Computed values

Compound & Space group & Case & Functional & Result & measured \\
\hline
SnKAs & P6$_{3}$mc & -1% biaxial strain in the (10-10) plane & LDA & harmonic average of the effective mass of holes over crystal directions 0.260 m_e; elastic strain energy 1.159 meV atom⁻¹; mean in-plane stress σ$_{∥}$ (positive = tensile) -0.641 GPa & - \\
AlAg$_{3}$Co$_{4}$ & Cm & - & r2SCAN & reflectivity at 589 nm 64.09 %; optical constant n at 589 nm 2.208; k (589 nm) 3.782; optical constant n at 193 nm 1.253; k (193 nm) 1.772 & - \\
TiCu2Al & Fm-3m & +1.2% biaxial strain in the (111) plane & r2SCAN & a-axis lattice constant 6.020 Å; density ρ 6.149 g/cm3; mean distance to the closest neighbouring atom 2.572 Å; shortest center-to-vertex distance in the Ti coordination polyhedron 2.585 Å; maximum distance from Ti to its first-shell neighbors 2.614 Å; (111) out-of-plane strain -0.562 % & unstrained TiCu2Al (Fm-3m): a = 6.024 Å (diffraction) \\
TaHfSe$_{4}$ & P-3m1 & on the lattice of TaPtSe4 & r2SCAN+D3(BJ) & N(E) within ~0.2 eV of E$_{F}$ 0.395 states/eV per atom & - \\